Cu2Ag2Co (space group R3m), biaxial ε_∥ = +0.5%, (0001) plane | EAM (force field) | atomic volume: 14.3 Å³ per atom
SrBaF4 (space group P4/mmm) | PW91 | electron effective mass m*: 0.54 m_0
CdSnO3 (space group C2/m) | MACE-MPA-0+D3(BJ) (machine-learned potential) | modulus of rigidity (Hill average): 22.94 GPa | Young's modulus E in the Hill approximation: 63.50 GPa | Poisson's ratio (Voigt–Reuss–Hill average): 0.384 | aggregate compressional wave velocity V_P: 4.295 km s⁻¹ | S-wave velocity of the polycrystalline material: 1.865 km s⁻¹ | θ_D from the mean sound velocity: 259.9 K [experiment: CdSnO3 (perovskite structure, Pnma): longitudinal speed of sound = 6.33 km/s (polycrystal), transverse speed of sound = 3.38 km/s (polycrystal)]
SiGe (space group P3m1), under 1 GPa | PBEsol | atomic volume: 21.2 Å³ per atom
HgCd5Te6 (space group Cm) | WC (remark: doubtful: it includes the strain energy of another functional's geometry) | E_form: -0.33 eV atom⁻¹
ZnSiPSb (space group Pmm2) | PBE | cell length a: 3.941 Å | lattice parameter b: 4.065 Å | length of lattice vector c: 5.883 Å | density ρ: 4.338 g cm⁻³ | average nearest-neighbor distance: 2.419 Å
rutile GeO2 (space group P42/mnm), +3% shear strain between [110] and [001] | PBE | calculated energy band gap: 1.24 eV [experiment: unstrained GeO2 (rutile, P42/mnm): band gap = 4.68 eV (10 K, optical absorption)]
TaMo3S8 (space group Imm2), +1% uniaxial strain along [010] | PBE+D3(BJ) | maximum first-shell bond length around molybdenum: 2.412 Å | average transverse strain: -0.033 %
CuCl2 (copper dichloride) (space group P4/mmm) | r2SCAN+D4 (remark: doubtful) | average DOS within approximately ±0.2 eV of the Fermi level: 0.478 states/eV per atom
CaK2C2O6 (space group R-3m), +3% equibiaxial strain in (0001), other strain components zero | r2SCAN | calculated energy band gap: 4.91 eV
Mn2CuLiO4 (space group P-1) | PBE | lowest ω_opt(Γ) (< 0 if imaginary): -69.73 cm-1
Al3In2BN6 (space group Cm) | PET-OMAD-S+D3(BJ) (machine-learned potential) | atomic volume: 10.9 Å³ per atom
Fe2BiTiO6 (space group R3), ε_[0001] = -0.8%, uniaxial | MACE-MPA-0 (machine-learned potential) | atomic volume: 12.2 Å³ per atom
cassiterite (tin(IV) oxide) | BLYP (remark: doubtful) | second-order elastic constant C44: 67.28 GPa | Poisson's ratio (Voigt–Reuss–Hill average): 0.286 [experiment: C44 = 103.1 GPa (single crystal, 300 K), Poisson's ratio = 0.291 (polycrystal, 293 K)]
Ga4InP2Sb3 (space group R3m), biaxial ε_∥ = +1.5%, (0001) plane | PW91 | average DOS within approximately ±0.2 eV of the Fermi level: 0.035 states/eV per atom
WSnS4 (space group P-3m1), on the lattice of WReS4 | PBE+D3(BJ) | average nearest-neighbor distance: 2.458 Å | mean bond length between the Sn site and its 6 nearest neighbours: 2.513 Å
wurtzite zinc monoselenide (space group P6_3mc) | HSE06@PBE | calculated energy band gap: 2.37 eV [experiment: band gap = 2.8 eV (wurtzite)]
Pb7Sn5Si4 (space group P3m1) | LDA | E_form: 0.28 eV atom⁻¹
Cr4SeTe3 (space group P4mm) | PBE+D3(BJ) (remark: not the ground state) | average DOS within approximately ±0.2 eV of the Fermi level: 0.748 states/eV per atom | spin polarisation near the Fermi level: 52.92 % | max. atomic spin moment m_s: 0.383 μ_B
WNbS4 (space group P-6m2) | rVV10 | E_form: -1.02 eV atom⁻¹
In2Bi2SeTe5, two-dimensional (2D) nanosheet | PBEsol | cell length a: 4.195 Å | lattice parameter b: 7.478 Å | average nearest-neighbor distance: 2.925 Å | vertical distance between the top and bottom atoms: 7.119 Å
NbPbCaLiO6 (space group F-43m) | PBE | calculated energy band gap: 2.23 eV
cristobalite-type AlPO4 (space group I-4) | PBEsol (remark: doubtful: it includes the strain energy of another functional's geometry) | E_form: -2.70 eV atom⁻¹ [experiment: AlPO4 (berlinite, hexagonal, P3121): formation enthalpy = -1734 kJ/mol (298 K)]
Mo2V2S5Se3 (space group P3m1) | SevenNet-l3i5 (machine-learned potential) (remark: doubtful: it includes the strain energy of another functional's geometry) | E_form: -0.79 eV atom⁻¹
ZrHfN2 (space group Pmmn) | vdW-DF-C09 | E_form: -2.23 eV atom⁻¹
Fe3PtNi8 (space group Pmmm) | PBE | average DOS within approximately ±0.4 eV of the Fermi level: 0.893 states/eV per atom | spin polarisation near the Fermi level: -56.71 % | max. atomic spin moment m_s: 2.883 μ_B
Ba2GaTaO6 (space group P4/mmm) | PBEsol | E_form: -2.80 eV atom⁻¹
SiSn (space group R-3m) | GFN1-xTB (tight binding) | modulus of rigidity (Hill average): 22.76 GPa | Young's modulus E in the Hill approximation: 61.50 GPa | second-order elastic constant C11: 99.23 GPa | second-order elastic constant C12: 54.53 GPa | second-order elastic constant C13: 49.53 GPa | second-order elastic constant C33: 113.8 GPa
chalcopyrite CdSiAs2 (space group I-42d) | MS2 | atomic volume: 23.7 Å³ per atom
MnAg3As2O8 (space group C2/c) | PBE+U | cell length a: 9.664 Å | lattice parameter b: 5.122 Å | length of lattice vector c: 15.50 Å | lattice angle β of the conventional cell: 97.30 °
Pb2ZrTiO6 (space group I4mm), -1.5% biaxial strain in the (001) plane | PET-OMat-S (machine-learned potential) | ΔE vs. the undeformed cell: 1.199 meV per atom | half-trace of the in-plane stress tensor (compression negative): -0.578 GPa
InKTe2 (space group I4/mcm), biaxial ε_∥ = +3%, (110) plane | PET-MAD-S 1.6 (machine-learned potential) | ΔE vs. the undeformed cell: 8.619 meV per atom | half-trace of the in-plane stress tensor (compression negative): 1.232 GPa